AlB₃N₂As₂ [#187] was studied in RPA@r2SCAN (remark: doubtful: it includes the strain energy of another functional's geometry), where its formation enthalpy equals 1.6 eV/atom.
SnMoSSe3 [Pm] was studied in r2SCAN+rVV10, where its formation enthalpy equals -0.4 eV/atom.
MgGe₂ [#166] was studied in r2SCAN-L, where its formation enthalpy equals 0.0 eV/atom.
TiRhCoZn [#216] was studied in RPA@PBEsol (remark: doubtful: it includes the strain energy of another functional's geometry), where its formation enthalpy equals -0.5 eV/atom.
PbSiO₄ [#216] was studied in DFT-PBEsol, where its formation enthalpy equals -1.5 eV/atom.
Ag₄SeS [#166] was studied in DFT (r2SCAN), where its formation enthalpy equals 0.0 eV/atom.
Within DFT-PBEsol, FeNi₂B [#62] is found to have a formation enthalpy of -0.2 eV/atom.
Zr₂TiTaS₈ [#164] was studied in rev-vdW-DF2, where its formation enthalpy equals -1.5 eV/atom.
Within hybrid DFT (HSE06), RuCo4Cu4 [I4/mmm] is found to have a formation enthalpy of 0.0 eV/atom.
Within vdW-DF2, CaAuAs [#186] is found to have a formation enthalpy of -0.9 eV/atom.
Li2YScTe4 [Imma] was studied in SevenNet-l3i5 (machine-learned potential), where its formation enthalpy equals -1.2 eV/atom.
Ag₈In₂Sb [#12] was studied in SevenNet-0 (machine-learned potential), where its formation enthalpy equals 0.0 eV/atom.
Within SevenNet-l3i5 (machine-learned potential), Ti₂Cu [#227] is found to have a formation enthalpy of -0.1 eV/atom. Experimentally, Ti2Cu (I4/mmm) has a formation enthalpy of -24.6 kJ/mol, or -0.08499 eV/atom (calorimetry).
bulk Janus 2H-MoSSe was studied in LAK (remark: doubtful: it includes the strain energy of another functional's geometry), where its formation enthalpy equals -0.5 eV/atom.
MgTaPt₂ [#225] was studied in MACE-MPA-0 (machine-learned potential), where its formation enthalpy equals -0.6 eV/atom.
Within DFT-PBEsol, Mg₂Hg₃Se₅ [#119] is found to have a formation enthalpy of -0.6 eV/atom.
Within DFT-PBEsol, BaSrH₂Br₄ [#1] (P1 order with 58% unlike pairs) is found to have a formation enthalpy of -1.7 eV/atom.
Within DFT-PBEsol, Ag₄CuCl₅ [#160] is found to have a formation enthalpy of -0.4 eV/atom.
Cd2Hg2S3Se [Pm] was studied in PET-MAD-S 1.6 (machine-learned potential), where its formation enthalpy equals -0.5 eV/atom.
In₂Ni₃As [#166] was studied in r2SCAN+rVV10 (remark: doubtful: it includes the strain energy of another functional's geometry), where its formation enthalpy equals -0.1 eV/atom.
Li₂CdGeTe₄ [#121] was studied in DFT-PBEsol, where its formation enthalpy equals -0.4 eV/atom.
Within DFT-PBEsol, ZnIn₄P₄Te [#160] is found to have a formation enthalpy of -0.2 eV/atom.
Within PBEsol+D3, Ga₂Te₂S₃ [#12] (remark: doubtful: it relaxed to a cell whose proportions differ from the given one's by over 8%) is found to have a formation enthalpy of -0.4 eV/atom.
HfZrCoSi2 [I-4m2] was studied in DFT-PBEsol, where its formation enthalpy equals -0.5 eV/atom.
Within hybrid DFT (HSE06), Ca₅Ga₄Sn [#123] is found to have a formation enthalpy of -0.4 eV/atom.
MgSn₃C [#221] was studied in DFT-PBEsol, where its formation enthalpy equals 0.7 eV/atom.
Cr4WC4N [R-3m] was studied in rSCAN (remark: doubtful: it includes the strain energy of another functional's geometry), where its formation enthalpy equals 0.0 eV/atom.
PbZn₄Se₅ [#119] was studied in hybrid DFT (HSE06), where its formation enthalpy equals -0.7 eV/atom.
Within DFT-PBEsol, MgScRhPt [#111] is found to have a formation enthalpy of -0.9 eV/atom.
Zr3Ta3Si4 [Amm2] was studied in optB88-vdW (remark: doubtful: it includes the strain energy of another functional's geometry), where its formation enthalpy equals -0.7 eV/atom.
BeZn₂Se₂Te [#156] was studied in SCAN (remark: doubtful: it includes the strain energy of another functional's geometry), where its formation enthalpy equals -0.7 eV/atom.
Within DFT (LDA), Cu₃AgCd₂Si₂S₄Te₄ [#5] (remark: doubtful: it includes the strain energy of another functional's geometry) is found to have a formation enthalpy of -0.2 eV/atom.